Au9MnHf2 [P4/mmm] by r2SCAN meta-GGA → magnetic moment 0.41 μB per atom
epsilon carbide (Fe3C) by DFT-LDA → magnetic moment 1.33 μB per atom [expt.: Fe3C (cementite, Pnma): saturation moment per atom = 1.2 μB (291 K, average per Fe atom at 18 C)]
Zn3CaSe3Te [R3m] by PET-OMAD-S (machine-learned potential) (remark: doubtful: the cell is unstable against strain in DFT) → elastic constant C11 66.76 GPa, elastic constant C12 41.61 GPa, elastic constant C13 30.67 GPa, elastic constant C33 97.21 GPa, elastic constant C44 -42.56 GPa
SiGe [Pmma] by r2SCAN meta-GGA → ρ_calc 3.920 g cm⁻³, average distance from each atom to its closest neighbor 2.385 Å, unit cell dimension a 3.921 Å, b-axis lattice constant 3.926 Å, lattice constant c 5.544 Å, average nearest-neighbor distance at the 4-coordinate Si site 2.385 Å
Ru4SiGe [Pmn2_1] by r2SCAN+rVV10 → V/N 13.3 Å^3/atom
HfCrF6 [I4/mmm], ferromagnetic (110) planes stacked antiferromagnetically by SCAN+rVV10 → magnetic moment 0.00 μB per atom
Pd4Pt3Fe4Mn [Pmmm], [100], [010] shear strain component = +1.5% by r2SCAN meta-GGA (remark: not the ground state) → calculated VBM–CBM gap 0.00 eV
AlTlCs2Cl6 [Fm-3m], (111) plane strained biaxially by +0.75% by GLLB-SC → calculated VBM–CBM gap 6.40 eV
V2ErRb3O8 [P-3m1], (11-20) plane strained biaxially by +1.2% by DFT (PBEsol) (remark: not the ground state) → unit cell dimension a 5.998 Å, lattice constant c 7.886 Å, ρ_calc 4.453 g cm⁻³, average distance from each atom to its closest neighbor 1.996 Å, shortest Er–neighbor distance in the first coordination shell 2.231 Å, longest Er–neighbour distance in the first coordination sphere 2.247 Å
Cr3Fe2O12 [P2_1/c], in the unit cell of Fe2Se3O12 by HSE06 hybrid DFT → maximum site-projected spin moment 4.147 μB
Ca2La2CuAgO8 [Amm2], on the lattice of Ba2La2CuAgO8 by r2SCAN meta-GGA → average distance from each atom to its closest neighbor 2.169 Å, average distance from the Ca site to its first coordination shell 2.720 Å
RuAlTa [Pmma] by SCAN+rVV10 → DOS within ~0.4 eV of EF 0.579 states/eV per atom
CuCo3W2 [R-3m] by HSE12 → DOS within ~0.2 eV of EF 0.300 states/eV per atom, near-EF spin polarization -8.95 %, G_VRH 84.85 GPa, VRH-averaged elastic modulus E 227.3 GPa, elastic constant C11 389.0 GPa, elastic constant C12 181.6 GPa
AgScS2 [P3m1] by DFT (PBEsol) → θD^el 271.6 K
UAs (uranium monoarsenide) [P6_3/mmc], wurtzite starting geometry by r2SCAN meta-GGA → V/N 31.9 Å^3/atom [expt.: UAs (Fm-3m): volume = 23.96 Å³/atom (diffraction)]
Au3Co [Pm-3m], in the unit cell of CoPt3 by EAM (force field) → G_VRH 60.62 GPa, VRH-averaged elastic modulus E 169.6 GPa, elastic constant C11 321.4 GPa, elastic constant C12 257.6 GPa, elastic constant C44 92.98 GPa, Poisson's ratio νH in the Hill approximation 0.399
VOF2 [Imm2], spins up-up-down-down by MVS → maximum site-projected spin moment 1.061 μB
Pd2In [Pnma] by DFT (PBEsol) → V/N 16.1 Å^3/atom
SnNi3 [Pmmn] by r2SCAN meta-GGA → unit cell dimension a 4.229 Å, b-axis lattice constant 5.287 Å, lattice constant c 4.496 Å, ρ_calc 9.739 g cm⁻³, average distance from each atom to its closest neighbor 2.533 Å
C5N4 [R3c], under 1 GPa by HSE06+D3 (remark: doubtful) → hole effective mass mh* harmonically averaged over directions 3.465 m_e
Ru7Ge3Si [P-6m2] by r2SCAN+D3(BJ)-ATM → DOS within ~0.4 eV of EF 0.775 states/eV per atom, near-EF spin polarization -11.49 %, maximum site-projected spin moment 1.229 μB
PbSn3O8 [Pm], (001) plane strained biaxially by +2% by r2SCAN meta-GGA → strain perpendicular to the (001) plane -2.512 %
Sn2Pb2SSeTe2 [R3m] by PET-OMat-S (machine-learned potential) → formation energy per atom -0.41 eV/atom
Xe (xenon) [P6_3/mmc], under 1.5 GPa by r2SCAN+D3(BJ) → V/N 48.8 Å^3/atom
CaMg5InGa [C2/c] by DFT (PBEsol) → formation energy per atom -0.17 eV/atom
Cd2HfTiO6 [R3], +3% uniaxial strain along [0001] by N12 → calculated lowest direct bandgap 3.143 eV
S [P21/c], at 3 GPa by HSE06+D3 → unit cell dimension a 10.17 Å, b-axis lattice constant 6.975 Å, lattice constant c 14.49 Å, ρ_calc 2.408 g cm⁻³, average distance from each atom to its closest neighbor 2.025 Å, shortest S–neighbor distance in the first coordination shell 2.022 Å [expt.: S (S8 molecular solid, Fddd) at ambient pressure: density = 2.07 g/cm³ (298 K)]
Mn8Te3Se5 [Cm], in the unit cell of Zn8Te3Se5 by SOGGA → DOS within ~0.4 eV of EF 0.927 states/eV per atom, near-EF spin polarization -9.59 %, maximum site-projected spin moment 4.123 μB
GaTa2C MAX phase [P6_3/mmc], (0001) plane strained biaxially by -1% by r2SCAN meta-GGA → strain perpendicular to the (0001) plane 0.949 %
V3Ta3Ti2 [Immm], under 20 GPa by DFT (PBEsol) → calculated VBM–CBM gap 0.00 eV
InAlCo4Zr4 [C2/m] by MACE-MPA-0 (machine-learned potential) → bulk modulus K 132 GPa
TeSO4 [C2/c], under 4 GPa by HSE06+D3 → V/N 15.8 Å^3/atom